{"compound": "BaRh2In5", "space_group": "Immm", "method": "r2SCAN, harmonic", "lowest optical phonon at Γ (negative if imaginary) by r2SCAN [cm⁻¹]": 41, "highest phonon at Γ without the LO shift by r2SCAN [cm⁻¹]": 240, "lowest phonon among the waves that double the cell (negative if imaginary) by r2SCAN [cm⁻¹]": 34, "most imaginary phonon (negative, or 0 if there is none) by r2SCAN [cm⁻¹]": 0, "top of the phonon spectrum by r2SCAN [cm⁻¹]": 243, "mean phonon frequency by r2SCAN [cm⁻¹]": 110}
{"compound": "MgN4Ta2", "space_group": "#63", "method": "r2SCAN, harmonic", "lowest optical phonon at Γ (negative if imaginary) by r2SCAN [cm⁻¹]": 22, "highest phonon at Γ without the LO shift by r2SCAN [cm⁻¹]": 869, "lowest phonon among the waves that double the cell (negative if imaginary) by r2SCAN [cm⁻¹]": -31, "most imaginary phonon (negative, or 0 if there is none) by r2SCAN [cm⁻¹]": -31, "top of the phonon spectrum by r2SCAN [cm⁻¹]": 874}
{"compound": "SbPO4", "space_group": "P21/m", "method": "r2SCAN+rVV10, harmonic", "lowest optical phonon at Γ (negative if imaginary) by r2SCAN [cm⁻¹]": 60, "highest phonon at Γ without the LO shift by r2SCAN [cm⁻¹]": 1106, "lowest phonon among the waves that double the cell (negative if imaginary) by r2SCAN [cm⁻¹]": -43, "most imaginary phonon (negative, or 0 if there is none) by r2SCAN [cm⁻¹]": -43, "top of the phonon spectrum by r2SCAN [cm⁻¹]": 1193, "experiment": "highest zone-centre phonon 1053 cm⁻¹ (monoclinic layered, powder, 300 K, Raman scattering)"}
{"compound": "Ba2O5Sc2", "space_group": "#46", "method": "r2SCAN, harmonic", "lowest optical phonon at Γ (negative if imaginary) by r2SCAN [cm⁻¹]": 85, "highest phonon at Γ without the LO shift by r2SCAN [cm⁻¹]": 720, "lowest phonon among the waves that double the cell (negative if imaginary) by r2SCAN [cm⁻¹]": 49, "most imaginary phonon (negative, or 0 if there is none) by r2SCAN [cm⁻¹]": 0, "top of the phonon spectrum by r2SCAN [cm⁻¹]": 734, "mean phonon frequency by r2SCAN [cm⁻¹]": 285}
{"compound": "NTi2Zn MAX phase", "method": "r2SCAN+rVV10, harmonic", "lowest optical phonon at Γ (negative if imaginary) by r2SCAN [cm⁻¹]": 86, "highest phonon at Γ without the LO shift by r2SCAN [cm⁻¹]": 621, "lowest phonon among the waves that double the cell (negative if imaginary) by r2SCAN [cm⁻¹]": 50, "most imaginary phonon (negative, or 0 if there is none) by r2SCAN [cm⁻¹]": 0, "top of the phonon spectrum by r2SCAN [cm⁻¹]": 630, "mean phonon frequency by r2SCAN [cm⁻¹]": 310}
{"compound": "Al2CaPt3", "space_group": "#191", "method": "r2SCAN, harmonic", "lowest optical phonon at Γ (negative if imaginary) by r2SCAN [cm⁻¹]": 20, "highest phonon at Γ without the LO shift by r2SCAN [cm⁻¹]": 395, "lowest phonon among the waves that double the cell (negative if imaginary) by r2SCAN [cm⁻¹]": -40, "most imaginary phonon (negative, or 0 if there is none) by r2SCAN [cm⁻¹]": -40, "top of the phonon spectrum by r2SCAN [cm⁻¹]": 432}
{"compound": "GaLaPd2", "space_group": "#62", "method": "r2SCAN, harmonic", "lowest optical phonon at Γ (negative if imaginary) by r2SCAN [cm⁻¹]": -31, "highest phonon at Γ without the LO shift by r2SCAN [cm⁻¹]": 214, "lowest phonon among the waves that double the cell (negative if imaginary) by r2SCAN [cm⁻¹]": 20, "most imaginary phonon (negative, or 0 if there is none) by r2SCAN [cm⁻¹]": -31, "top of the phonon spectrum by r2SCAN [cm⁻¹]": 215}
{"compound": "Al3BaCu2", "space_group": "#63", "method": "r2SCAN+rVV10, harmonic", "lowest optical phonon at Γ (negative if imaginary) by r2SCAN [cm⁻¹]": 91, "highest phonon at Γ without the LO shift by r2SCAN [cm⁻¹]": 358, "lowest phonon among the waves that double the cell (negative if imaginary) by r2SCAN [cm⁻¹]": 61, "most imaginary phonon (negative, or 0 if there is none) by r2SCAN [cm⁻¹]": 0, "top of the phonon spectrum by r2SCAN [cm⁻¹]": 358, "mean phonon frequency by r2SCAN [cm⁻¹]": 195}
{"compound": "Ag2O3 (silver(III) oxide)", "space_group": "#43", "method": "r2SCAN, harmonic", "lowest optical phonon at Γ (negative if imaginary) by r2SCAN [cm⁻¹]": 108, "highest phonon at Γ without the LO shift by r2SCAN [cm⁻¹]": 578, "lowest phonon among the waves that double the cell (negative if imaginary) by r2SCAN [cm⁻¹]": 66, "most imaginary phonon (negative, or 0 if there is none) by r2SCAN [cm⁻¹]": 0, "top of the phonon spectrum by r2SCAN [cm⁻¹]": 614, "mean phonon frequency by r2SCAN [cm⁻¹]": 339}
{"compound": "BeS4Zn3", "space_group": "#160", "method": "r2SCAN, harmonic", "lowest optical phonon at Γ (negative if imaginary) by r2SCAN [cm⁻¹]": 61, "highest phonon at Γ without the LO shift by r2SCAN [cm⁻¹]": 594, "lowest phonon among the waves that double the cell (negative if imaginary) by r2SCAN [cm⁻¹]": 38, "most imaginary phonon (negative, or 0 if there is none) by r2SCAN [cm⁻¹]": 0, "top of the phonon spectrum by r2SCAN [cm⁻¹]": 621, "mean phonon frequency by r2SCAN [cm⁻¹]": 252}
{"compound": "layered perovskite Sr2RuO4", "space_group": "I4/mmm", "method": "r2SCAN, harmonic", "lowest optical phonon at Γ (negative if imaginary) by r2SCAN [cm⁻¹]": 111, "highest phonon at Γ without the LO shift by r2SCAN [cm⁻¹]": 631, "lowest phonon among the waves that double the cell (negative if imaginary) by r2SCAN [cm⁻¹]": -124, "most imaginary phonon (negative, or 0 if there is none) by r2SCAN [cm⁻¹]": -124, "top of the phonon spectrum by r2SCAN [cm⁻¹]": 761, "experiment": "highest zone-centre phonon 695.5 cm⁻¹ (K2NiF4-type tetragonal, single crystal, 15 K, inelastic neutron scattering)"}
{"compound": "Sr3WO6 (tristrontium tungstate)", "space_group": "#14", "method": "r2SCAN, harmonic", "lowest optical phonon at Γ (negative if imaginary) by r2SCAN [cm⁻¹]": 70, "highest phonon at Γ without the LO shift by r2SCAN [cm⁻¹]": 798, "lowest phonon among the waves that double the cell (negative if imaginary) by r2SCAN [cm⁻¹]": 10, "most imaginary phonon (negative, or 0 if there is none) by r2SCAN [cm⁻¹]": 0, "top of the phonon spectrum by r2SCAN [cm⁻¹]": 800, "mean phonon frequency by r2SCAN [cm⁻¹]": 300}